monoclinic Sm₂MoO₆ by DFT (r2SCAN) => frequency of the highest phonon mode 877 cm^-1, highest long-wavelength LO phonon frequency ωLO 876 cm^-1, phonon band centre 349 cm^-1, TD derived from the average phonon frequency 670 K, largest gap in the phonon spectrum 91 cm^-1, zero-point vibrational energy 65.0 meV per atom
PdSe₂ (#205) by DFT (r2SCAN) => frequency of the highest phonon mode 236 cm^-1, phonon band centre 131 cm^-1, TD derived from the average phonon frequency 251 K, largest gap in the phonon spectrum 38 cm^-1, zero-point vibrational energy 24.3 meV per atom, specific heat at constant volume at 298 K 0.273 J g⁻¹ K⁻¹
Sr₅Sn₃ (#140) by DFT (r2SCAN) (remark: may be too low, without LO-TO splitting) => frequency of the highest phonon mode 167 cm^-1
Dy₃Ag₄Sn₄ (#71) by DFT (r2SCAN) (remark: has imaginary modes) => frequency of the highest phonon mode 193 cm^-1
SiSeS (#46) by r2SCAN+rVV10 => frequency of the highest phonon mode 598 cm^-1, highest long-wavelength LO phonon frequency ωLO 589 cm^-1, phonon band centre 259 cm^-1, TD derived from the average phonon frequency 497 K, largest gap in the phonon spectrum 34 cm^-1, zero-point vibrational energy 48.2 meV per atom
CaAuAs (P63/mmc) by DFT (r2SCAN) (remark: may be too low, without LO-TO splitting) => frequency of the highest phonon mode 228 cm^-1
Ni₂MnPtO₈ (#10) by r2SCAN+U (remark: may be too low, without LO-TO splitting) => frequency of the highest phonon mode 707 cm^-1
Ba₂OTe (#129) by r2SCAN+rVV10 => frequency of the highest phonon mode 434 cm^-1, highest long-wavelength LO phonon frequency ωLO 434 cm^-1, phonon band centre 135 cm^-1, TD derived from the average phonon frequency 260 K, largest gap in the phonon spectrum 45 cm^-1, zero-point vibrational energy 25.2 meV per atom; vs lab value: Debye temperature 158 K (calorimetric, T^3 term of heat capacity)
alpha-SeO₂ by r2SCAN+rVV10 => frequency of the highest phonon mode 945 cm^-1, highest long-wavelength LO phonon frequency ωLO 945 cm^-1, phonon band centre 367 cm^-1, TD derived from the average phonon frequency 704 K, largest gap in the phonon spectrum 130 cm^-1, zero-point vibrational energy 68.2 meV per atom
Rb₄NaHg₃F₁₂ (#229) by DFT (r2SCAN) (remark: has imaginary modes; may be too low, without LO-TO splitting) => frequency of the highest phonon mode 431 cm^-1
Ba₂N₂F (#15) by DFT (r2SCAN) => frequency of the highest phonon mode 1313 cm^-1, phonon band centre 266 cm^-1, TD derived from the average phonon frequency 510 K, largest gap in the phonon spectrum 699 cm^-1, zero-point vibrational energy 49.5 meV per atom, specific heat at constant volume at 298 K 0.330 J g⁻¹ K⁻¹
InAlS₃ (#36) by r2SCAN+rVV10 => frequency of the highest phonon mode 426 cm^-1, highest long-wavelength LO phonon frequency ωLO 426 cm^-1, phonon band centre 230 cm^-1, TD derived from the average phonon frequency 441 K, largest gap in the phonon spectrum 0 cm^-1, zero-point vibrational energy 42.8 meV per atom
Ba₃Ti₂S₇ (#139) by DFT (r2SCAN) (remark: has imaginary modes; may be too low, without LO-TO splitting) => frequency of the highest phonon mode 426 cm^-1
Sr2CaF6 (Immm) by DFT (r2SCAN) => frequency of the highest phonon mode 421 cm^-1, highest long-wavelength LO phonon frequency ωLO 421 cm^-1, phonon band centre 229 cm^-1, TD derived from the average phonon frequency 439 K, largest gap in the phonon spectrum 0 cm^-1, zero-point vibrational energy 42.5 meV per atom
K₂PdF₆ (#164) by DFT (r2SCAN) => frequency of the highest phonon mode 634 cm^-1, highest long-wavelength LO phonon frequency ωLO 634 cm^-1, phonon band centre 257 cm^-1, TD derived from the average phonon frequency 493 K, largest gap in the phonon spectrum 229 cm^-1, zero-point vibrational energy 47.8 meV per atom
In₂(CN₂)₃ (#167) by DFT (r2SCAN) => frequency of the highest phonon mode 2257 cm^-1, phonon band centre 588 cm^-1, TD derived from the average phonon frequency 1127 K, largest gap in the phonon spectrum 660 cm^-1, zero-point vibrational energy 109.3 meV per atom, specific heat at constant volume at 298 K 0.509 J g⁻¹ K⁻¹
Er2(SeO3)3 (P-1) by DFT (r2SCAN) => frequency of the highest phonon mode 932 cm^-1, highest long-wavelength LO phonon frequency ωLO 932 cm^-1, phonon band centre 351 cm^-1, TD derived from the average phonon frequency 674 K, largest gap in the phonon spectrum 127 cm^-1, zero-point vibrational energy 65.3 meV per atom
La2HfO5 (Cmcm) by DFT (r2SCAN) => frequency of the highest phonon mode 719 cm^-1, highest long-wavelength LO phonon frequency ωLO 719 cm^-1, phonon band centre 292 cm^-1, TD derived from the average phonon frequency 560 K, largest gap in the phonon spectrum 37 cm^-1, zero-point vibrational energy 54.3 meV per atom
BaGa₂Te₂S₂ (#66) by r2SCAN+rVV10 => frequency of the highest phonon mode 357 cm^-1, phonon band centre 154 cm^-1, TD derived from the average phonon frequency 295 K, largest gap in the phonon spectrum 30 cm^-1, zero-point vibrational energy 28.6 meV per atom, specific heat at constant volume at 298 K 0.276 J g⁻¹ K⁻¹
BaSrSn (#62) by DFT (r2SCAN) => frequency of the highest phonon mode 130 cm^-1, highest long-wavelength LO phonon frequency ωLO 130 cm^-1, phonon band centre 80 cm^-1, TD derived from the average phonon frequency 153 K, largest gap in the phonon spectrum 0 cm^-1, zero-point vibrational energy 14.8 meV per atom
BaAu₂SnSeS₃ (#1) by r2SCAN+rVV10 => frequency of the highest phonon mode 348 cm^-1, highest long-wavelength LO phonon frequency ωLO 348 cm^-1, phonon band centre 153 cm^-1, TD derived from the average phonon frequency 294 K, largest gap in the phonon spectrum 64 cm^-1, zero-point vibrational energy 28.5 meV per atom
Ta₄Ni₂C (#227) by DFT (r2SCAN) => frequency of the highest phonon mode 704 cm^-1, phonon band centre 228 cm^-1, TD derived from the average phonon frequency 437 K, largest gap in the phonon spectrum 377 cm^-1, zero-point vibrational energy 42.4 meV per atom, specific heat at constant volume at 298 K 0.180 J g⁻¹ K⁻¹
CaCuP₄O₁₂ (#15) by DFT (r2SCAN) => frequency of the highest phonon mode 1340 cm^-1, highest long-wavelength LO phonon frequency ωLO 1338 cm^-1, phonon band centre 515 cm^-1, TD derived from the average phonon frequency 989 K, largest gap in the phonon spectrum 99 cm^-1, zero-point vibrational energy 95.9 meV per atom
MnGa₂Te₃S (#1) by r2SCAN+rVV10 => frequency of the highest phonon mode 333 cm^-1, highest long-wavelength LO phonon frequency ωLO 333 cm^-1, phonon band centre 149 cm^-1, TD derived from the average phonon frequency 286 K, largest gap in the phonon spectrum 48 cm^-1, zero-point vibrational energy 27.8 meV per atom
NaBa₃PaO₆ (#167) by DFT (r2SCAN) => frequency of the highest phonon mode 661 cm^-1, phonon band centre 223 cm^-1, TD derived from the average phonon frequency 428 K, largest gap in the phonon spectrum 66 cm^-1, zero-point vibrational energy 41.5 meV per atom, specific heat at constant volume at 298 K 0.319 J g⁻¹ K⁻¹
TlBe₂(BO₃)F₂ (#155) by DFT (r2SCAN) => frequency of the highest phonon mode 1412 cm^-1, highest long-wavelength LO phonon frequency ωLO 1384 cm^-1, phonon band centre 512 cm^-1, TD derived from the average phonon frequency 982 K, largest gap in the phonon spectrum 236 cm^-1, zero-point vibrational energy 95.2 meV per atom
CaCu5-type LaCu₅ (#191) by DFT (r2SCAN) => frequency of the highest phonon mode 250 cm^-1, phonon band centre 138 cm^-1, TD derived from the average phonon frequency 264 K, largest gap in the phonon spectrum 0 cm^-1, zero-point vibrational energy 25.6 meV per atom, specific heat at constant volume at 298 K 0.315 J g⁻¹ K⁻¹; vs lab value: Debye temperature 258.9 K (Haucke compound, polycrystal, calorimetric, low-temperature calorimetry)
Ba₃NdRu₂O₉ (#176) by DFT (r2SCAN) => frequency of the highest phonon mode 788 cm^-1, phonon band centre 287 cm^-1, TD derived from the average phonon frequency 550 K, largest gap in the phonon spectrum 48 cm^-1, zero-point vibrational energy 53.4 meV per atom, specific heat at constant volume at 298 K 0.342 J g⁻¹ K⁻¹
FeTi₄(PO₄)₆ (#2) by r2SCAN+U => frequency of the highest phonon mode 1287 cm^-1, highest long-wavelength LO phonon frequency ωLO 1282 cm^-1, phonon band centre 502 cm^-1, TD derived from the average phonon frequency 963 K, largest gap in the phonon spectrum 248 cm^-1, zero-point vibrational energy 93.4 meV per atom
Li₇UO₆ (#146) by r2SCAN+U => frequency of the highest phonon mode 768 cm^-1, highest long-wavelength LO phonon frequency ωLO 740 cm^-1, phonon band centre 386 cm^-1, TD derived from the average phonon frequency 740 K, largest gap in the phonon spectrum 36 cm^-1, zero-point vibrational energy 71.7 meV per atom
Ba3Cu2O4F2 (I4/mmm) by DFT (r2SCAN) (remark: may be too low, without LO-TO splitting) => frequency of the highest phonon mode 507 cm^-1
HgCd₂Te₃ (#9) by r2SCAN+rVV10 => frequency of the highest phonon mode 161 cm^-1, highest long-wavelength LO phonon frequency ωLO 161 cm^-1, phonon band centre 95 cm^-1, TD derived from the average phonon frequency 183 K, largest gap in the phonon spectrum 9 cm^-1, zero-point vibrational energy 17.7 meV per atom